r²SCAN gives rhombohedral HfN2Zn (space group R-3m) an electron effective mass m* of 0.56 m_0.
r²SCAN predicts that trigonal Be5MgS4Te2 (space group P3m1) has an electron effective mass m* of 0.56 m_0.
HSE06 predicts that gamma-N4Si3 has a computed minimum direct band gap of 4.811 eV. When N4Si3 (Fd-3m) is measured, the band gap is 5.05 eV (γ, spinel, direct).
r²SCAN predicts that SrZn2As2 (space group P-3m1) has a heat of formation of -0.82 eV per atom.
GGA-PBEsol gives tetragonal CsMgSb (space group P4/nmm) a C13 of 11.85 GPa, a C33 of 27.43 GPa, a C44 of 8.19 GPa, a VRH Poisson's ratio of 0.238, a polycrystalline longitudinal sound velocity of 2.894 km/s and a polycrystalline transverse sound velocity of 1.696 km/s.
HSE06 gives Rh2AuZn3 (space group Cmmm) a cell volume per atom of 14.1 Å³ per atom.
PET-OMAD-S (machine-learned potential) predicts that Sc3Rh2In3 (space group P-62m) has a heat of formation of -0.72 eV per atom.
r2SCAN+D3(BJ) gives Si7C (space group P-4m2) a DOS within ~0.2 eV of E_F of 0.025 states/eV per atom.
r²SCAN gives rhombohedral NPtTi2 (space group R-3m) a ρ(300 K) of 24.3 micro-ohm cm.
r2SCAN+SOC predicts that trigonal C4Hf2MoSi (space group P3m1) has a DOS within ~0.2 eV of E_F of 0.273 states/eV per atom.
PET-MAD-S 1.6 (machine-learned potential) predicts that MgHg3SeTe3 (space group R3m) (on the lattice of MgCd3SeTe3) has a lowest Γ-point phonon frequency excluding acoustic modes (imaginary reported as negative) of 17.43 cm^-1.
r²SCAN gives triclinic AlAu2CdGaS8Zn3 (space group P1) an electron effective mass m* of 0.24 m_0.
AM05 gives tetragonal CdF4Rb2 (space group I4/mmm) (remark: without LO-TO splitting) a highest phonon wavenumber at q = 0 (without LO–TO splitting) of 397 cm^-1.
r2SCAN+rVV10 predicts that trigonal Hf2Se4Te2Zr (space group P3m1) (remark: without LO-TO splitting) has a highest phonon wavenumber at q = 0 (without LO–TO splitting) of 251 cm^-1.
r²SCAN gives InGa4N2As3 (space group R3m) a cell parameter a of 3.748 Å, a c-axis length of 46.69 Å, a density of 5.671 g/cc and an average distance from each atom to its closest neighbor of 2.220 Å.
HSE06 predicts that tetragonal CuGeP2 (space group I-42d) (+2% (001) biaxial strain) (remark: without LO-TO splitting) has a highest phonon wavenumber at q = 0 (without LO–TO splitting) of 365 cm^-1.
r²SCAN predicts that hexagonal BeO (space group P6_3/m) has a G_H of 105.1 GPa, a Hill-averaged Young's modulus of 263.6 GPa, a C11 of 298.7 GPa, a C12 of 112.0 GPa and a C13 of 104.2 GPa. Experimentally, BeO (P63mc) has a Young's modulus of 400 GPa (fiber). Experimentally, BeO (wurtzite, P63mc) has a shear modulus of 165.33 GPa (298 K, Hill average from single-crystal constants, ultrasonic pulse).
GGA-PBEsol predicts that orthorhombic IrPtVW (space group Pmmm) has a heat of formation of -0.42 eV per atom.
MS2 gives orthorhombic CsH2I (space group Pmmn) (+2.4% (001) biaxial strain) a computed minimum direct band gap of 4.897 eV.
DD-RSH-CAM predicts that KF (space group Fm-3m) (+0.8% biaxial strain in the (111) plane) has a computed minimum direct band gap of 12.44 eV. In the lab, unstrained KF (rock-salt, Fm-3m) shows a band gap of 11.0 eV (approximate).
HSE06 predicts that rhombohedral CdIn4P4Se (space group R3m) has a heat of formation of -0.41 eV per atom.
rVV10 gives rhombohedral Bi3SbSe6 (space group R3m) a heat of formation of -0.35 eV per atom.
GGA-PBEsol gives PdSn (space group P63/mmc) (on the lattice of AuSn) a DOS within ~0.2 eV of E_F of 0.521 states/eV per atom, a ⟨v_F⟩ of 7.929 10⁵ m/s, a direction-averaged Drude plasma frequency of 6.863 eV, a ħω_p,ab of 7.600 eV, a Drude plasma energy ħω_p along the c axis of 5.077 eV and a ρ_0λ averaged over transport directions of 9.684 10⁻¹⁶ Ω m².
MACE-MPA-0 (machine-learned potential) predicts that rhombohedral CdS (space group R3m) (+0.75% (0001) biaxial strain) has a strain-induced change in total energy of 0.796 meV per atom and an average in-plane stress (tensile positive) of 0.645 GPa.
r²SCAN gives tetragonal CdS3Zn2 (space group I-4m2) (-1.5% (001) biaxial strain) a mean κ_lat (T = 300 K) of 12.26 W/mK, a κ_ph(300 K) perpendicular to the c axis of 13.68 W/mK and a directionally averaged lattice thermal conductivity at 300 K without isotope scattering of 13.09 W/mK.
r2SCAN-L predicts that cubic Ag3Ir (space group Pm-3m) (remark: doubtful) has a DOS within ~0.2 eV of E_F of 0.791 states/eV per atom and a ⟨v_F⟩ of 4.383 10⁵ m/s.
GGA-PBEsol gives tetragonal LaMnSi3 (space group I4mm) a bulk modulus B_0 of 114 GPa.
optB88-vdW gives tetragonal NiTi4Zn (space group P4/mmm) a computed band gap of 0.00 eV.
AM05 gives tetragonal AlGeMn2 (space group I4mm) a ⟨v_F⟩ of 2.039 10⁵ m/s.
HSE06 gives rhombohedral MoO6TaV2 (space group R3) (pressure: 5 GPa) (remark: doubtful) a largest local spin magnetic moment μ_spin of 2.489 Bohr magnetons.
r²SCAN gives zinc-blende BeSe (space group F-43m) (at 20 GPa) a cell volume per atom of 14.4 Å³ per atom.
WC predicts that cubic AlAs (uniaxial strain ∥ [110]: +1.5%) has a computed band gap of 1.25 eV. Experimentally, unstrained AlAs (F-43m) has a band gap of 2.16 eV.